Calculated properties

Task: estimate the DFT-PBEsol result for tetragonal Zr$_{5}$S$_{4}$ (I4/m, No. 87).
Answer: formation enthalpy -1.43 eV atom⁻¹

Task: estimate the DFT-r2SCAN result for the (11$\bar{2}$0) rhombohedral ordered Cd$_{0.6}$Zn$_{0.4}$Se$_{0.2}$Te$_{0.8}$ surface (R3m, No. 160) (4.4 Å film).
Answer: valence band maximum below the vacuum level 5.70 eV

Q: What does r²SCAN+SOC give for a neutral K-on-Rb antisite in Rb2KPdF6 (I4/m) (30-atom cell)?
A: The near-Fermi-level density of states (DOS, window half-width ≈ 0.4 eV) is 0.286 states/eV per atom.

Q: What does DFT-PBEsol give for the (101) tetragonal CaTaGe surface (P4/nmm, No. 129) (7.2 Å film)?
A: The surface energy σ is 1.77 J/m^2.

Q: What does DFT-HSE06 give for the (010) surface of HfZr2Rh2NiAl3 (Amm2) (6.1 Å film) (remark: doubtful: it includes the strain energy of another functional's geometry)?
A: The surface energy σ is 2.17 J/m^2.

Task: estimate the MACE-MPA-0 (machine-learned potential) result for orthorhombic LaRu$_{2}$AlO$_{6}$ (Pmn2$_{1}$, No. 31).
Answer: lowest zone-center optical phonon frequency (negative if imaginary) 81.63 cm-1

Q: What does DFT-r2SCAN give for the (100) tetragonal TiPd$_{3}$ surface (I4/mmm, No. 139) (5.8 Å film)?
A: The electron work function is 4.48 eV.

Q: What does DFT-r2SCAN give for a Be substitutional on Mg (next to 4 Se) in orthorhombic ordered Mg$_{0.4}$Zn$_{0.6}$S$_{0.2}$Se$_{0.8}$ (Imm2, No. 44) (1 in 10)?
A: The calculated largest gap near E$_{F}$ is 2.393 eV and the calculated E$_{gap}$ (HOMO-LUMO) is 2.393 eV.

Q: What does DFT-r2SCAN give for orthorhombic Ta$_{2}$Nb$_{2}$W$_{5}$ (Immm, No. 71)?
A: The V/N is 16.7 A^3/atom.

Measurements on undoped YTiO3 (Pnma) find a band gap of 0.6 eV (single crystal, 4 K, absorption onset).
Q: What does DFT-HSE06 give for a W substitutional on Ti in perovskite YTiO$_{3}$ (1 in 8)?
A: The calculated largest gap near E$_{F}$ is 1.460 eV, the calculated E$_{gap}$ (HOMO-LUMO) is 1.460 eV and the net spin magnetic moment per cell is 10 μB.

Task: estimate the DFT (LDA) result for monoclinic HfPt$_{3}$S$_{8}$ (C2/m, No. 12).
Answer: calculated minimum direct energy gap 0.568 eV

Q: What does DFT-r2SCAN give for the (100) tetragonal Cs$_{2}$CuAuBr$_{6}$ surface (I4/mmm, No. 139) (11.3 Å film)?
A: The surface energy σ is 0.13 J/m^2.